Computed values

FeCo3Pt2 in P2/m
functional: DFT-PBEsol
mean distance from the Pt site to its 12 nearest neighbours: 2.614 Å

MgZr2Rh in P4mm, at 6 GPa
functional: HISS
volume: 18.5 Å³/atom

potassium bismuth sulfide (KBiS2) in P-3m1
functional: PET-OMat-S+D3(BJ) (machine-learned potential)
volume: 26.9 Å³/atom
expt.: KBiS2 (R-3m): volume 27.18 Å³/atom (293 K, diffraction)

GaO in Imm2
functional: DFT-r2SCAN
longest distance from O to its first shell of neighbours: 1.897 Å

HgSnAsSb in I212121
functional: DFT-PBEsol
remark: doubtful; metallic, and in good metals electrons carry most of the heat; the lattice part leaves out scattering by electrons, so may be too high
mean lattice thermal conductivity at 300 K: 0.755 W/(m K)
mean lattice thermal conductivity at 300 K with a single isotope of each element: 0.757 W/(m K)

LuSeCl in F-43m
functional: vdW-DF-C09
lowest optical phonon at the zone centre (negative if imaginary): 123.9 cm⁻¹

ordered SiSe0.5S1.5 in C2
functional: PBEsol+D3(BJ)
volume: 21.2 Å³/atom

B19 VPt in Pmma
functional: DFT (LDA)
lowest optical phonon at the zone centre (negative if imaginary): 100.5 cm⁻¹